## cubic Laves phase LuAl2 (Fd-3m)
DFT (r2SCAN) results
D(E) averaged from about 0.2 eV below to about 0.2 eV above E_F: 0.561 states/eV per atom
VRH shear modulus G: 71.77 GPa
modulus of elasticity (Hill average): 170.6 GPa
c11: 202.2 GPa
c12: 35.85 GPa
c44: 65.03 GPa

## Ta₂NbCrV₂C₄ (Pm)
DFT (LDA) results
D(E) averaged from about 0.2 eV below to about 0.2 eV above E_F: 0.600 states/eV per atom
largest local spin magnetic moment μ_spin: 0.000 Bohr magnetons

## L12 FeNi₃
DFT-PBE results
D(E) averaged from about 0.2 eV below to about 0.2 eV above E_F: 0.747 states/eV per atom
spin polarization near the Fermi level: -58.26 %
largest local spin magnetic moment μ_spin: 2.883 Bohr magnetons
measured: ordered moment = 2.75 μB (for Fe, neutron diffraction)

## Ni2PtPd (C2/m)
WC results
D(E) averaged from about 0.2 eV below to about 0.2 eV above E_F: 1.480 states/eV per atom
mean magnitude of the group velocity on the Fermi surface: 2.578 10⁵ m/s
spin polarization near the Fermi level: -70.41 %
largest local spin magnetic moment μ_spin: 0.785 Bohr magnetons

## L12 PtAu₃, +0.5% uniaxial deformation along [111]
revPBE results
remark: doubtful: the k-mesh, or the interpolation on it, may be too coarse
D(E) averaged from about 0.2 eV below to about 0.2 eV above E_F: 0.468 states/eV per atom
mean magnitude of the group velocity on the Fermi surface: 6.646 10⁵ m/s

## PtSSe (P6̄m2)
DFT (LDA) results
D(E) averaged from about 0.2 eV below to about 0.2 eV above E_F: 0.551 states/eV per atom

## Mn4Te3Se (Pm-3m), on the lattice of Ca4Te3Se
DFT-PBEsol results
D(E) averaged from about 0.2 eV below to about 0.2 eV above E_F: 0.230 states/eV per atom
spin polarization near the Fermi level: 59.26 %
largest local spin magnetic moment μ_spin: 4.352 Bohr magnetons

## MgPt (P2₁3)
SCAN results
D(E) averaged from about 0.2 eV below to about 0.2 eV above E_F: 0.389 states/eV per atom

## InC (P6₃/mmc)
vdW-DF2 results
remark: doubtful: it relaxed to a cell whose proportions differ from the given one's by over 8%
D(E) averaged from about 0.2 eV below to about 0.2 eV above E_F: 0.505 states/eV per atom
mean magnitude of the group velocity on the Fermi surface: 4.733 10⁵ m/s

## HfTaO₄ (I4̄m2), at a pressure of 12 GPa
RPBE results
D(E) averaged from about 0.2 eV below to about 0.2 eV above E_F: 0.468 states/eV per atom

## AuAg₃In₂ (P6̄m2)
WC results
D(E) averaged from about 0.2 eV below to about 0.2 eV above E_F: 0.230 states/eV per atom

## AgInTe2 (R-3m)
SCAN results
D(E) averaged from about 0.2 eV below to about 0.2 eV above E_F: 0.503 states/eV per atom
mean magnitude of the group velocity on the Fermi surface: 6.472 10⁵ m/s

## ScInSn (F4̄3m), at the lattice parameters of ScAuSn
DFT (r2SCAN) results
D(E) averaged from about 0.2 eV below to about 0.2 eV above E_F: 0.780 states/eV per atom
mean magnitude of the group velocity on the Fermi surface: 4.327 10⁵ m/s
c11: 104.7 GPa
c12: 103.9 GPa
c44: -26.52 GPa

## Li₃Ga (Fm3̄m), at the lattice parameters of Li₃Ag
DFT (LDA) results
D(E) averaged from about 0.2 eV below to about 0.2 eV above E_F: 0.385 states/eV per atom
mean magnitude of the group velocity on the Fermi surface: 8.214 10⁵ m/s
VRH shear modulus G: 18.50 GPa
modulus of elasticity (Hill average): 45.42 GPa
c11: 37.55 GPa
c12: 22.92 GPa

## FeCo₂Pd (P2/m)
DFT-PBEsol results
D(E) averaged from about 0.2 eV below to about 0.2 eV above E_F: 0.881 states/eV per atom
mean magnitude of the group velocity on the Fermi surface: 3.050 10⁵ m/s
spin polarization near the Fermi level: -67.05 %
largest local spin magnetic moment μ_spin: 2.699 Bohr magnetons

## Ag₇Mg (P6̄m2), at the lattice parameters of Li₇Mg
DFT-PBE results
D(E) averaged from about 0.2 eV below to about 0.2 eV above E_F: 0.339 states/eV per atom

## BiRuFe₂O₆ (R3)
DFT (LDA) results
D(E) averaged from about 0.2 eV below to about 0.2 eV above E_F: 0.573 states/eV per atom
spin polarization near the Fermi level: -65.55 %
largest local spin magnetic moment μ_spin: 3.400 Bohr magnetons

## ordered Ta₀.₅Nb₀.₅Ge₂ (F222)
r²SCAN+rVV10 results
D(E) averaged from about 0.2 eV below to about 0.2 eV above E_F: 0.312 states/eV per atom

## Ni2MnGa (I4/mmm), -1.5% uniaxial strain along [100]
DFT-PBEsol results
D(E) averaged from about 0.2 eV below to about 0.2 eV above E_F: 0.426 states/eV per atom
mean magnitude of the group velocity on the Fermi surface: 4.491 10⁵ m/s
spin polarization near the Fermi level: 13.38 %
largest local spin magnetic moment μ_spin: 3.107 Bohr magnetons
ΔE vs. the undeformed cell: 1.071 meV/atom
applied uniaxial stress (σ > 0 for tension): -1.907 GPa
measured: unstrained Ni2MnGa (L2_1 austenite, Fm-3m): ordered moment = 3.84 μB (for Mn, neutron diffraction)

## Co₂NBr (P3m1)
DFT-PBE results
remark: doubtful
D(E) averaged from about 0.2 eV below to about 0.2 eV above E_F: 0.866 states/eV per atom
mean magnitude of the group velocity on the Fermi surface: 1.769 10⁵ m/s
spin polarization near the Fermi level: -8.07 %
largest local spin magnetic moment μ_spin: 1.653 Bohr magnetons

## PdNiGeSi (Pmn2₁)
TPSS results
D(E) averaged from about 0.2 eV below to about 0.2 eV above E_F: 0.258 states/eV per atom

## MnIn₂TiO₆ (P6̄m2), -3% uniaxial deformation along [112̄0]
DFT (LDA) results
remark: doubtful: the average over energy may be far from the value at the Fermi level itself, and can even change the other way
D(E) averaged from about 0.2 eV below to about 0.2 eV above E_F: 0.343 states/eV per atom
spin polarization near the Fermi level: -14.89 %

## SbTaS4 (Cm)
vdW-DF-cx results
D(E) averaged from about 0.2 eV below to about 0.2 eV above E_F: 0.228 states/eV per atom

## ReMoS₂Se₂ (P3m1)
DFT-PBE results
D(E) averaged from about 0.2 eV below to about 0.2 eV above E_F: 0.470 states/eV per atom